SnHgTeSe, isolated sheet, uniaxially strained in-plane by -1.5%, normal to a shortest lattice vector by DFT-PBE → lattice constant a 5.956 Å, lattice constant b 5.899 Å, mean distance to the nearest neighbour 2.918 Å, height between the outermost atoms 3.734 Å, shortest distance from Se to its first shell of neighbours 2.718 Å, longest distance from Se to its first shell of neighbours 2.999 Å
rhombohedral BaGeF6 in R-3m by DFT-PBE → lattice constant a 7.497 Å, lattice constant c 7.219 Å, density 4.592 g/cm³, mean distance to the nearest neighbour 1.964 Å, shortest distance from F to its first shell of neighbours 1.835 Å, longest distance from F to its first shell of neighbours 1.835 Å [experimental value: a = 7.3, c = 7.11 Å (BaSiF6 type), density = 4.56 g/cm³]
orthorhombic GdNd2Co3Al in Cmcm by PBE+U → lattice constant a 4.162 Å, lattice constant b 10.37 Å, lattice constant c 13.15 Å
orthorhombic SrZrO3 in Pnma, under uniaxial strain of +0.75% in the [010] direction by DFT-PBEsol → lattice constant a 5.806 Å, lattice constant b 8.224 Å, lattice constant c 5.746 Å, density 5.492 g/cm³, mean distance to the nearest neighbour 2.176 Å, shortest distance from Zr to its first shell of neighbours 2.090 Å [experimental value: SrZrO3 (perovskite, Pnma): a = 4.101 Å (on the paper's own axes); unstrained SrZrO3 (Pnma): density = 5.48 g/cm³]
matlockite (PbFCl) in P4/nmm by DFT-r2SCAN → lattice constant a 4.107 Å, lattice constant c 7.251 Å, density 7.106 g/cm³, mean distance to the nearest neighbour 2.719 Å [experimental value: a = 4.106, c = 7.23 Å (diffraction), density = 7.05 g/cm³ (tetragonal, 298 K)]
tetragonal GeSnHf2O6 in P4/mmm, at 2 gigapascals by DFT-PBEsol → lattice constant a 4.077 Å, lattice constant c 8.154 Å, density 7.892 g/cm³, mean distance to the nearest neighbour 2.201 Å, mean distance from the Ge site to its 12 nearest neighbours 2.867 Å
monoclinic Ag2PNS4 in Cm by PBE+D3(BJ) → lattice constant a 9.355 Å, lattice constant b 3.487 Å, lattice constant c 9.152 Å, density 4.339 g/cm³, mean distance to the nearest neighbour 2.031 Å, β of the conventional cell 94.32 °
trigonal NbMoN2 in P-3m1, under uniaxial strain of -4.5% in the [0001] direction by DFT-r2SCAN → lattice constant a 2.928 Å, lattice constant c 5.494 Å, density 8.828 g/cm³, mean distance to the nearest neighbour 2.172 Å, shortest distance from Nb to its first shell of neighbours 2.190 Å, longest distance from Nb to its first shell of neighbours 2.190 Å
trigonal BeZnO2 in P3m1 by DFT-PBE → lattice constant a 2.971 Å, lattice constant c 5.013 Å, density 4.609 g/cm³, mean distance to the nearest neighbour 1.733 Å, shortest distance from Be to its first shell of neighbours 1.594 Å, longest distance from Be to its first shell of neighbours 1.795 Å
monoclinic W2MoGeSi5 in Cm by DFT-PBE → lattice constant a 8.575 Å, lattice constant b 3.244 Å, lattice constant c 9.743 Å, density 8.959 g/cm³, mean distance to the nearest neighbour 2.616 Å, β of the conventional cell 112.3 °
MgLa6Al in P4/mmm, +2% uniaxial strain along [001] by DFT-PBEsol → lattice constant a 4.921 Å, lattice constant c 10.10 Å, density 6.009 g/cm³, mean distance to the nearest neighbour 3.465 Å, shortest distance from Mg to its first shell of neighbours 3.480 Å, longest distance from Mg to its first shell of neighbours 3.591 Å
monoclinic Ge4SSeTe2 in Pm, biaxially strained by -2% in the (001) plane by rev-vdW-DF2 → lattice constant a 4.370 Å, lattice constant b 3.932 Å, lattice constant c 11.51 Å, density 5.516 g/cm³, mean distance to the nearest neighbour 2.573 Å, shortest distance from Te to its first shell of neighbours 2.759 Å